Calculations on cubic CuI(110) covered by cubic CdS(110) with r²SCAN+rVV10 yield a work of separation of 0.846 J/m2, a smallest cross-interface atomic separation of 2.22 Å and an interface dipole Δ of 0.0954 eV.
Calculations on a cubic Fe(111) contact to cubic C(111), fit 4 with r²SCAN+rVV10 with HSE06 band edges (remark: this method failed a lab check: a barrier's change between two metals on one substrate) yield an E_c − E_F at the interface of 4.10 eV and an E_F − E_v at the interface of 1.20 eV. In the lab, Fe on C (diamond) shows a Schottky barrier for holes of 0.54 eV ((001) face, hydrogen-terminated surface, I-V).
With r²SCAN+rVV10, we obtain for rhombohedral RbNdS₂(10-14) covered by hexagonal BeO(11-20) a work of separation of 0.444 J/m2, a smallest cross-interface atomic separation of 2.29 Å and an interface dipole Δ of 0.827 eV.
With DFT (PBEsol), we obtain for Ti₃P in Cmcm, orthorhombic a bulk elastic modulus of 151 GPa.
With r2SCAN meta-GGA, we obtain for 4H-SiC covered by a-Si₂Ta₂O₉ (remark: a learned potential made the glass) a density of the dielectric of 4.57 g/cc and an ε_inf (insulator) of 2.94.
With r2SCAN meta-GGA, we obtain for YSi on SiGe(110) an interface energy E_int of 0.707 J/m2.
Calculations on Fe₈Co₇B₂ in P4/mbm, tetragonal with r2SCAN meta-GGA yield a ΔH_f of -0.1 eV per atom.
With r2SCAN meta-GGA, we obtain for α-PbO2-type tin(IV) oxide in Pbcn, orthorhombic a mean atomic volume of 12 Å³/atom. When SnO2 (P42/mnm) is measured, the volume is 11.91 Å³/atom (diffraction).
Calculations on a tetragonal Pd₄Se(001) contact to rhombohedral BaTiF₆(10-10) with r²SCAN+rVV10 with HSE06 band edges (remark: this method failed a lab check: a barrier's change between two metals on one substrate) yield an E_c − E_F at the interface of 0.637 eV and an E_F − E_v at the interface of 6.00 eV.
Calculations on hexagonal InGaO₃(0001) covered by hexagonal BN(0001) with r²SCAN+rVV10 yield a work of separation of 0.208 J/m2, a smallest cross-interface atomic separation of 2.80 Å and an interface dipole Δ of 1.39 eV.
Calculations on a monoclinic SrNb₂O₆(010)/cubic PbSe(110) heterostructure with r²SCAN+rVV10 with HSE06 band edges yield a hole barrier from the film into the substrate of -3.53 eV and an electron barrier from the substrate into the film of 0.668 eV.
Calculations on a palmierite-type Ba₃P₂O₈(01-15)/tetragonal BaAl₂Te₄(100) heterostructure with r²SCAN+rVV10 with HSE06 band edges yield a hole barrier from the film into the substrate of -2.95 eV and an electron barrier from the substrate into the film of 2.10 eV.
Calculations on Au(001) on C-ended WC(0001) (tungsten carbide type) with r²SCAN+rVV10 yield a work of separation of 2.70 J/m2, a work of adhesion W_ad (at most 2γ_metal) of 2.70 J/m2 and an equilibrium interfacial distance d_0 of 1.64 Å.
Calculations on monoclinic Ga₂O₃(100) covered by fcc Au(100) with r²SCAN+rVV10 (remark: this method failed a lab check: work of separation) yield a work of separation of 0.686 J/m2.
With r²SCAN+rVV10, we obtain for Pm-3m AuZn(100) on P63mc ZnO(10-10) (remark: this method failed a lab check: work of separation) a work of separation of 1.92 J/m2.
With r²SCAN with hybrid band edges, we obtain for 4H-SiC covered by a-La₀.₆Si₀.₄O₁.₀₃N₀.₄₄ (remark: a learned potential made the glass) a hole injection barrier of 0.498 eV.
With HSE06 + spin-orbit coupling, we obtain for the InGaN (In fraction 0.25)/AlGaN (Al fraction 0.8125) heterojunction, strained to GaN (0001) an electron barrier from the first layer into the second layer of 1.68 eV, a calculated band gap of the first layer of 2.30 eV and a calculated band gap of the second layer of 4.67 eV.
With r²SCAN+rVV10 with HSE06 band edges, we obtain for R-3m RbLuSe2(10-14) on Pnma CuSbS2(001) a hole barrier from the film into the substrate of 0.772 eV and an electron barrier from the substrate into the film of 1.79 eV.
Calculations on Zr₃Ru(001) surface in P4/mmm, tetragonal with r2SCAN meta-GGA yield a specific surface energy of 1.7 J/m2.
Calculations on tetragonal BaCu₂O₂(001) covered by tetragonal PbClF(001) with r²SCAN+rVV10 yield a work of separation of 0.612 J/m2, a smallest cross-interface atomic separation of 2.21 Å and an interface dipole Δ of 1.04 eV.
With r²SCAN+rVV10 with HSE06's edges, we obtain for Pt₃InSn in R-3m, rhombohedral (partner: GaN(10-10)) a Φ_Bn at the GaN(10−10) interface (r2SCAN+rVV10, HSE06 band edges) of 1.84 eV and a Φ_Bp at the GaN(10−10) interface (r2SCAN+rVV10, HSE06 band edges) of 1.41 eV.
With r²SCAN+rVV10 with HSE06 band edges, we obtain for a rhombohedral Bi(01-12) contact to orthorhombic BiF₃(100) (remark: this method failed a lab check: a barrier's change between two metals on one substrate) an E_F − E_v at the interface of 4.37 eV.
Calculations on a hexagonal C(0001) contact to cubic K₂Se(111) with r²SCAN+rVV10 with HSE06 band edges (remark: this method failed a lab check: a barrier's change between two metals on one substrate) yield an E_c − E_F at the interface of 2.54 eV and an E_F − E_v at the interface of 0.421 eV.
With r²SCAN+rVV10 with HSE06 band edges, we obtain for Fm-3m AgCl(100) on Pnma La2TiO5(100) a hole barrier from the film into the substrate of 0.295 eV and an electron barrier from the substrate into the film of -2.44 eV.